Computed values

1. Ca3In (Fm-3m, No. 225), ε_biax = +2% in the (001) plane, all other strains zero: WC DOS within ~0.2 eV of EF 0.669 states/eV per atom, mean Fermi speed 4.263 10⁵ m/s, E_strain 4.663 meV/atom, average in-plane normal stress (+ tensile, − compressive) 1.127 GPa
2. Hg2Na (Fd-3m, No. 227): WC DOS within ~0.2 eV of EF 0.363 states/eV per atom
3. Mo5W3 (Cmm2, No. 35), uniaxial [100] strain of +1.2%: DFT (r2SCAN) DOS within ~0.2 eV of EF 0.543 states/eV per atom, E_strain 2.384 meV/atom, axial stress under uniaxial loading (tensile positive) 4.508 GPa
4. stannite Cu2MnSnS4 (I-42m), +1.5% biaxial strain in the (001) plane: DFT (r2SCAN) DOS within ~0.2 eV of EF 0.057 states/eV per atom, spin polarization P close to the Fermi level 32.93 %, largest local spin magnetic moment μ_spin 4.042 μB; vs measured: unstrained Cu2MnSnS4 (I-42m): ordered moment = 4.28 μB (single crystal, for Mn, 2 K, single-crystal neutron diffraction)
5. Fe2OSe (R-3m): DFT (r2SCAN) (remark: not the ground state) DOS within ~0.2 eV of EF 0.607 states/eV per atom, mean Fermi speed 2.381 10⁵ m/s, spin polarization P close to the Fermi level -52.63 %, largest local spin magnetic moment μ_spin 3.412 μB
6. N5TaTi4 (Immm, No. 71): rSCAN DOS within ~0.2 eV of EF 0.419 states/eV per atom
7. CoCuAl3 (I4mm), -1% biaxial strain in the (001) plane: DFT (PBEsol) DOS within ~0.2 eV of EF 0.423 states/eV per atom, E_strain 1.622 meV/atom, average in-plane normal stress (+ tensile, − compressive) -1.652 GPa
8. PtSe4Zr (P-3m1, No. 164), uniaxial [11-20] strain of -3%: DFT (LDA) DOS within ~0.2 eV of EF 0.175 states/eV per atom